Calculated properties

compound & space group & case & method & volume [Å^3/atom] & experimental value \\
\hline
TlTeO3F & #11 & - & r2SCAN & 17.1 & - \\
Ca3Zn3BiP2H3 & #146 & - & r2SCAN & 17.5 & - \\
Sc2Cl2I3Br & #1 & - & HSE06+D3 & 35.8 & - \\
Ta3Nb4 & #139 & biaxially strained by -2.4% in the (001) plane & HISS+SOC & 17.6 & - \\
AlBN2 & #156 & under 10 GPa pressure & PBEsol & 7.9 & - \\
CaO2 & #63 & biaxially strained by -1.5% in the (001) plane & PET-OMat-S (machine-learned potential) & 14.2 & - \\
Fr2CsK3Br6 & #12 & - & PET-MAD-S 1.6 (machine-learned potential) & 43.4 & - \\
TiW2O8 & P-3m1 & - & HSE06+D3 & 15.5 & - \\
Sc2NiAs & #38 & biaxially strained by -1% in the (001) plane & PBEsol & 17.0 & - \\
CdZn3SSe3 & #8 & - & r2SCAN50+SOC & 23.1 & - \\
YCuAg & #63 & - & HSE06 & 20.1 & - \\
YLuGe2O7 & #5 & - & r2SCAN+D3(BJ) & 13.7 & - \\
WV2SiC4 & #156 & - & PBEsol & 11.3 & - \\
Pb2SSe & #12 & biaxially strained by -1% in the (001) plane & PET-OMAD-S (machine-learned potential) & 26.8 & - \\
Sn7Ge6Pb2Si & #6 & - & SevenNet-l3i5 (machine-learned potential) & 30.8 & - \\
InAl3As2Sb2 & R3m & at 3 GPa & revTPSS & 26.3 & - \\
TaAl & Cmmm & - & PBEsol & 16.4 & - \\
Rb2TlInTe2 & #6 & - & LDA & 38.4 & - \\
Hf4C2AsTe & #187 & - & PBEsol & 16.2 & - \\
KLiTe & #62 & - & PBEsol & 28.1 & KLiTe (P4/nmm): volume 30.12 Å³/atom (diffraction) \\
ScInN2 & #166 & under 4 GPa pressure & PET-MAD-S 1.6 (machine-learned potential) & 11.7 & - \\
Ca4SrO5 & #87 & - & AM05 & 14.4 & - \\
SnAsSe & #52 & - & PET-OMat-S+D3(BJ) (machine-learned potential) & 28.2 & - \\
Ti2PSe2 & #12 & - & r2SCAN+D3(BJ) & 18.9 & - \\
In2Ga5P6Sb & R3m & - & HSE06 & 23.0 & - \\
AgMnInTe3 & #1 & biaxially strained by +3% in the (100) plane & r2SCAN & 33.9 & - \\
monoclinic Ag2CO3 & - & under 5 GPa pressure & r2SCAN & 11.5 & Ag2CO3 (P21/m) at ambient pressure: volume 12.57 Å³/atom (diffraction) \\
InGa3AlN5 & #160 & biaxially strained by +1.6% in the (0001) plane & GFN1-xTB (tight binding) & 13.9 & - \\
TiPt2 & #139 & - & BLYP & 16.8 & - \\
Al2AsSb & #115 & - & PET-OMAD-S (machine-learned potential) & 25.9 & - \\
RbAu & #225 & - & LDA & 36.8 & RbAu (Pm-3m): volume 34.64 Å³/atom (diffraction) \\
zinc-blende BeSe & #216 & biaxially strained by -1.6% in the (110) plane & GFN1-xTB (tight binding) & 16.6 & - \\